We ran PET-OMAD-S (machine-learned potential) on the Ca-Mg-Zn compound Ca2Mg3Zn (R-3m, no. 166) and found that its volume is 25.3 Å³/atom.
When the Ba-Ir-Cu compound Ba2IrCu (R3m, no. 160) is calculated with HSE03+SOC, the volume is 35.6 Å³/atom.
When Ag2Cu4AsPS8 (Pm, no. 6) is calculated with DFT-PBEsol, the volume is 18.4 Å³/atom.
We ran DFT-PBEsol on the Nb-Cu-Ag compound Nb2CuAg3 (P-6m2, no. 187) and found that its volume is 15.9 Å³/atom.
We ran MACE-MPA-0 (machine-learned potential) on SrNiH6 (R-3m) and found that its volume is 9.6 Å³/atom.
We ran WC on ScTe (scandium telluride) (P63/mmc, no. 194) (ε_biax = +1.6% in the (0001) plane) and found that its volume is 24.9 Å³/atom. When unstrained ScTe (P63/mmc) is measured, the volume is 24.71 Å³/atom (293 K, diffraction).
When Ge5Sn (I-4m2, no. 119) is calculated with DFT-PBEsol, the volume is 24.7 Å³/atom.
We ran PET-OMAD-S (machine-learned potential) on AgCd2AlTe4 (silver cadmium aluminum telluride) (I-42m, no. 121) (ε_biax = +3% in the (001) plane) and found that its volume is 32.5 Å³/atom.
When YCuRh2C (yttrium copper rhodium carbide) (P4/mmm, no. 123) is calculated with MS1, the volume is 14.2 Å³/atom.
When InAlN2 (indium aluminum nitride) (P3m1, no. 156) (-0.75% strain applied along the [0001] axis) is calculated with PET-OMat-S (machine-learned potential), the volume is 13.2 Å³/atom.
When Zn2GeTe4 (I-42m, no. 121) (-0.75% strain applied along the [100] axis) is calculated with DFT-HSE06, the volume is 31.2 Å³/atom.
When the Ba-Mg-Ag compound BaMg2Ag4 (I4/mmm, no. 139) is calculated with HSE12s, the volume is 23.2 Å³/atom.
When AgAlTe2 (Pmn21) (+1.6% biaxial strain in the (100) plane) is calculated with SCAN+rVV10, the volume is 30.7 Å³/atom. Experimentally, unstrained AgAlTe2 (I-42d) has a volume of 29.31 Å³/atom (diffraction).
We ran DFT-HSE06 on the Zn-Cu-Al compound ZnCuAl (Ama2, no. 40) and found that its volume is 13.9 Å³/atom.
We ran DFT (LDA) on Al2NP (P-4m2, no. 115) (-1.6% strain applied along the [100] axis) and found that its volume is 14.4 Å³/atom.
We ran DFT-r2SCAN on Y3GaN (yttrium gallium nitride) (Pm-3m, no. 221) (+0.8% strain applied along the [001] axis) and found that its volume is 21.4 Å³/atom.
When the Sc-Ir-Pd compound Sc2IrPd (P4/mmm, no. 123) is calculated with DFT-r2SCAN, the volume is 17.2 Å³/atom.
When H2SO4 (C2/c, no. 15) (at 6 GPa) is calculated with rVV10, the volume is 8.8 Å³/atom. In experiments on H2SO4 (C2/c) at ambient pressure, the volume is 11.15 Å³/atom (diffraction).
When MoW3S12 (molybdenum tungsten sulfide) (P4, no. 75) is calculated with rVV10, the volume is 24.8 Å³/atom.
We ran DFT-r2SCAN on PbCdSe2 (R-3m) and found that its volume is 26.1 Å³/atom.
When the Pd-Zn compound PdZn5 (P-62m, no. 189) is calculated with DFT-PBEsol, the volume is 13.7 Å³/atom.
We ran DFT (LDA) on rock-salt ZnO (Fm-3m, no. 225) and found that its volume is 9.3 Å³/atom. In experiments on ZnO (P63mc), the volume is 11.90 Å³/atom (293 K, diffraction).
We ran DFT-r2SCAN on Mg2SnGeSe6 (R3, no. 146) and found that its volume is 23.6 Å³/atom.
When In5N2PAs2 (R3m, no. 160) is calculated with DFT-r2SCAN, the volume is 22.3 Å³/atom.
We ran OFR2 on the Mg-Ru-Pt-Al compound MgRuPtAl (F-43m, no. 216) and found that its volume is 14.0 Å³/atom.
We ran MACE-MPA-0 (machine-learned potential) on the Ba-Ag-Sn compound BaAg2Sn2 (Fmmm, no. 69) and found that its volume is 27.7 Å³/atom. Experimentally, BaAg2Sn2 (I4/mmm) has a volume of 26.26 Å³/atom (diffraction).
When SbSeCl (C2/m, no. 12) (ε_biax = +3% in the (100) plane) is calculated with PET-MAD-S 1.6+D3(BJ) (machine-learned potential), the volume is 28.2 Å³/atom.
When Al4NiZn3 (P4/mmm) is calculated with DFT-PBEsol, the volume is 14.5 Å³/atom.
When Hg3ZnTe4 (mercury zinc telluride) (Pm, no. 6) (-3.6% strain applied along the [100] axis) is calculated with DFT-PBEsol, the volume is 32.2 Å³/atom.
We ran DFT-HSE06 on TaW5 (Cmmm) (-2.4% uniaxial strain along [001]) and found that its volume is 16.0 Å³/atom.
We ran r2SCAN+rVV10 on In3Ga2P3As2 (Imm2, no. 44) and found that its volume is 24.2 Å³/atom.
When CrB-type ZrAl (Cmcm) is calculated with DFT-r2SCAN, the volume is 19.6 Å³/atom.